PBEsol gives NiB in Pnma a DOS near EF (about ±0.2 eV) of 0.404 states/eV per atom, a Voigt–Reuss–Hill shear modulus of 121.4 GPa, a Young's modulus E in the Hill approximation of 318.2 GPa, a Poisson's ratio (Voigt–Reuss–Hill average) of 0.310, a longitudinal wave velocity of the polycrystalline aggregate of 7.763 km s⁻¹ and an isotropic aggregate VS of 4.069 km s⁻¹. WC gives HfMoCO in P3m1 (on the lattice of HfMoCN) a DOS near EF (about ±0.2 eV) of 0.400 states/eV per atom and a Fermi velocity averaged over the Fermi surface of 2.485 10⁵ m/s. r2SCAN gives LaIrSi3 in I4mm a DOS near EF (about ±0.2 eV) of 0.305 states/eV per atom, a directionally averaged bare plasma frequency of 4.055 eV, an ab-plane unscreened plasma frequency of 4.045 eV, an ωp ∥ c of 4.075 eV, a direction-averaged ρλ of 19.25 10⁻¹⁶ Ω m² and an ab-plane ρ × λ of 19.83 10⁻¹⁶ Ω m². r2SCAN predicts that Ru2Ti3 in I4/mmm, tetragonal (lattice fixed to that of Ru2Al3) has a DOS near EF (about ±0.2 eV) of 0.438 states/eV per atom. PBE gives TaAgCo2 in P4/mmm (on the lattice of TaRuCo2) (remark: doubtful) a DOS near EF (about ±0.2 eV) of 0.310 states/eV per atom. r2SCAN gives B11 TiCu (ε_biax = -2.4% in the (110) plane) a DOS near EF (about ±0.2 eV) of 0.546 states/eV per atom, a Fermi velocity averaged over the Fermi surface of 4.092 10⁵ m/s, a total energy per atom referenced to zero strain of 15.47 meV/atom and a direction-averaged in-plane stress σip (positive for tension) of -7.799 GPa. PBEsol gives hexagonal nickel monosulfide a DOS near EF (about ±0.2 eV) of 0.632 states/eV per atom, a Fermi velocity averaged over the Fermi surface of 3.431 10⁵ m/s, a Voigt–Reuss–Hill shear modulus of 22.39 GPa, a Young's modulus E in the Hill approximation of 64.19 GPa, an elastic stiffness constant C11 of 208.0 GPa and an elastic stiffness constant C12 of 157.0 GPa. PBEsol gives niobium monocarbide in Cmcm, orthorhombic a DOS near EF (about ±0.2 eV) of 0.356 states/eV per atom, a Fermi velocity averaged over the Fermi surface of 5.579 10⁵ m/s, a directionally averaged bare plasma frequency of 5.313 eV and a direction-averaged ρλ of 11.43 10⁻¹⁶ Ω m². PW91 predicts that MgCNi3 in Pm-3m, cubic has a DOS near EF (about ±0.2 eV) of 0.878 states/eV per atom. AM05 predicts that epsilon-titanium dihydride in I4/mmm, tetragonal (at p = 6 GPa) has a DOS near EF (about ±0.2 eV) of 0.331 states/eV per atom. As measured, Ti (P63/mmc) at ambient pressure has a plasma energy of 2.52 eV (Drude fit by eye to infrared optical constants). RPBE predicts that hexagonal close-packed titanium (at p = 12 GPa) has a DOS near EF (about ±0.2 eV) of 1.013 states/eV per atom, a directionally averaged bare plasma frequency of 4.033 eV, an ab-plane unscreened plasma frequency of 3.972 eV, an ωp ∥ c of 4.154 eV, a direction-averaged ρλ of 11.19 10⁻¹⁶ Ω m² and an ab-plane ρ × λ of 12.33 10⁻¹⁶ Ω m². PBE predicts that D022 vanadium trialuminide in I4/mmm, tetragonal has a DOS near EF (about ±0.2 eV) of 0.206 states/eV per atom and a Fermi velocity averaged over the Fermi surface of 2.123 10⁵ m/s. r2SCAN predicts that Pd2AuAgSn in P3m1, trigonal has a DOS near EF (about ±0.2 eV) of 0.392 states/eV per atom, a directionally averaged bare plasma frequency of 6.296 eV, an ab-plane unscreened plasma frequency of 6.735 eV, an ωp ∥ c of 5.310 eV, a direction-averaged ρλ of 11.11 10⁻¹⁶ Ω m² and an ab-plane ρ × λ of 9.980 10⁻¹⁶ Ω m². r2SCAN predicts that rock-salt TiC in Fm-3m (+1.2% biaxial strain in the (001) plane) has a DOS near EF (about ±0.2 eV) of 0.131 states/eV per atom, a directionally averaged bare plasma frequency of 3.756 eV, an ab-plane unscreened plasma frequency of 3.766 eV, an ωp ∥ c of 3.736 eV, a direction-averaged ρλ of 24.02 10⁻¹⁶ Ω m² and an ab-plane ρ × λ of 24.12 10⁻¹⁶ Ω m². r2SCAN gives hcp hafnium in P63/mmc, hexagonal a DOS near EF (about ±0.2 eV) of 0.666 states/eV per atom, a directionally averaged bare plasma frequency of 4.283 eV, an ab-plane unscreened plasma frequency of 4.225 eV, an ωp ∥ c of 4.397 eV, a direction-averaged ρλ of 14.08 10⁻¹⁶ Ω m² and an ab-plane ρ × λ of 15.08 10⁻¹⁶ Ω m². PBEsol predicts that RuCuAl2 in P4/mmm, tetragonal has a DOS near EF (about ±0.2 eV) of 0.303 states/eV per atom, a Fermi velocity averaged over the Fermi surface of 6.471 10⁵ m/s, a Voigt–Reuss–Hill shear modulus of 91.27 GPa, a Young's modulus E in the Hill approximation of 232.6 GPa, an elastic stiffness constant C11 of 267.6 GPa and an elastic stiffness constant C12 of 127.1 GPa.